Simulation summary

compound & space group & theory & volume [Å³/atom] & observed \\
\hline
ErCo(CN)6·4H2O & Cmcm & r²SCAN+rVV10 & 11.5 & volume = 11.86 Å³/atom (100 K, diffraction) \\
Pt2Cu3Zn3 & Pmmm, No. 47 & r²SCAN & 13.1 & - \\
CuTiSnS4 & Imma & r²SCAN & 19.5 & - \\
K3La2ScSe6 & C2/m, No. 12 & r²SCAN+rVV10 & 29.8 & - \\
Ba2SrUO6 & Fm-3m, No. 225 & r²SCAN & 17.7 & - \\
TcTeS & F-43m, No. 216 & r²SCAN & 21.7 & - \\
Y2Co2In & C2/c, No. 15 & r²SCAN & 20.4 & - \\
WMoSn & I4/mmm, No. 139 & r²SCAN & 18.7 & - \\
V(C4O4)(OH)·3H2O & P-1, No. 2 & r²SCAN+U+rVV10 & 9.4 & volume = 9.94 Å³/atom (diffraction) \\
CuMgGe2O6 & C2/c, No. 15 & r²SCAN & 11.0 & - \\
Ti13Sn3 & Amm2, No. 38 & r²SCAN & 17.9 & - \\
ordered CuIn1.5Ga4.5 & Immm, No. 71 & r²SCAN & 18.6 & - \\